DFT results

Q: What does r²SCAN give for BTeTi₃ (No. 11)?
A: The Re ε_r at 633 nm wavelength is 3.1 and the imaginary part of the dielectric function at 633 nm is 19.

Q: What does r²SCAN give for HoPt₂Si (No. 62)?
A: The volume per atom is 17.2 A^3/atom.

Q: What does r²SCAN give for Ba3Sr2InAl5 (P-6m2)?
A: The site-projected magnetic moment of In is 0.18 μ_B.

Task: estimate the r²SCAN result for Na5IrO6 (C2/m).
Answer: saturation magnetisation μ_0M_s 0.16 T and spin polarization P at the Fermi energy 100 %

Q: What does r²SCAN give for Na2CdTiO4 (I-4)?
A: The splitting of the top two valence bands is 0.01 eV.

Q: What does r²SCAN+U give for Br₆Ce₂Rb (No. 15)?
A: The valence-band separation E_v1 − E_v2 within the VBM spin channel is 0.00 eV.

Q: What does r²SCAN give for CuHf₂Si₂ (No. 12)?
A: The 5d-projected electron count per Hf site in the occupied bands is 3.3, the occupied Hf 5d band centre relative to E_F is -2.53 eV, the 3d-projected electron count per Cu site in the occupied bands is 9.6, the occupied Cu 3d band centre relative to E_F is -4.25 eV, the 3p-projected electron count per Si site in the occupied bands is 3.1 and the occupied Si 3p band centre relative to E_F is -3.88 eV.

Q: What does r²SCAN give for BFeMn (No. 63)?
A: The density of states at the Fermi level is 0.44 per eV per atom.

Q: What does r²SCAN give for Ni₁₂WZn₃ (No. 123)?
A: The K_0 is 209 GPa.

Task: estimate the r²SCAN result for Ca3Cu3Al8 (C2/m).
Answer: reflectance (λ = 450 nm) 62 %, reflectance (λ = 550 nm) 61 %, reflectance (λ = 633 nm) 63 % and reflectance (λ = 650 nm) 62 %

Task: estimate the r²SCAN result for Au₂Pt₅Zr (No. 69).
Answer: formation energy per atom -0.49 eV atom⁻¹

Q: What does r²SCAN give for Hf₄Ir₃Rh (No. 139)?
A: The minimum hafnium–iridium bond distance d_min is 2.71 Å and the minimum hafnium–rhodium bond distance d_min is 2.83 Å.

Task: estimate the r²SCAN+rVV10 result for Cu₂MnSe₃SnTe (No. 8).
Answer: valence-band separation E_v1 − E_v2 within the VBM spin channel 0.02 eV

Q: What does r²SCAN give for HKO₅Si₂ (No. 62)?
A: The volume per atom is 13.4 A^3/atom.

Q: What does r²SCAN+rVV10 give for C8H8Cl2CoN4 (I4122)?
A: The 3d-projected electron count per Co site in the occupied bands is 7.3, the occupied Co 3d band center relative to the valence band maximum is -1.92 eV, the 2p-projected electron count per C site in the occupied bands is 2.4, the occupied C 2p band center relative to the valence band maximum is -5.97 eV, the 2p-projected electron count per N site in the occupied bands is 3.2 and the occupied N 2p band center relative to the valence band maximum is -5.14 eV.

Q: What does r²SCAN give for Co₂InIr₂ZnZr₂ (No. 115)?
A: The average Bader charge of Zr is 1.65 e, the average Bader charge of Co is -0.28 e, the average Bader charge of Ir is -1.69 e, the average Bader charge of Zn is 0.26 e and the average Bader charge of In is 0.37 e.

Task: estimate the r²SCAN+rVV10 result for La2Ga2Te (R-3m).
Answer: occupied Ga 4p band centre relative to E_F -2.20 eV, 5s-projected electron count per Te site in the occupied bands 1.6, occupied Te 5s band centre relative to E_F -11.62 eV, 5p-projected electron count per Te site in the occupied bands 4.4 and occupied Te 5p band centre relative to E_F -3.37 eV

Q: What does r²SCAN+rVV10 give for Al₂SiTe (No. 122)?
A: The calculated minimum vertical band gap in the presence of SOC is 1.11 eV.

Task: estimate the HSE06 result for Ge₂NiSc₂ (No. 12).
Answer: calculated band gap E_g 0.00 eV

Task: estimate the r²SCAN+rVV10 result for Ca3Ag2Br8 (C2/m).
Answer: average Bader charge of Ag 0.48 e, average Bader charge of Ca 1.56 e and average Bader charge of Br -0.71 e

Task: estimate the r²SCAN+rVV10 result for I₂Te₂Th (No. 12).
Answer: hole effective mass at 32 degrees from the direction perpendicular to the bc plane 0.70 m₀, valence-band hole effective mass at an angle of 32° to c 1.6 m₀ and hole mass along the b-axis 40 m₀

Q: What does r²SCAN+U shifted to the HSE06 gap give for Cr₈O₂₁ (No. 2)?
A: The calculated absorption onset energy minus bandgap is 0.09 eV, the E_onset (direct absorption, α = 10/μm) is 3.28 eV, the α_dir(589 nm) is 0.00 per μm and the photovoltaic efficiency limit of a 0.5 μm film from direct optical transitions is 7.9 %.

Q: What does r²SCAN+rVV10 give for Dy₃S₈Tl₄Tm (No. 166) (remark: 4f levels left out)?
A: The energy above the convex hull is 1 meV/atom, the density is 7.06 g/cm³ and the formation energy per atom including spin-orbit coupling is -1.703 eV atom⁻¹.

Task: estimate the r²SCAN+rVV10 result for C₁₃H₆S₁₂ (No. 2).
Answer: volume per atom 14.9 A^3/atom
When it is measured, the volume is 15.35 Å³/atom (150 K, diffraction).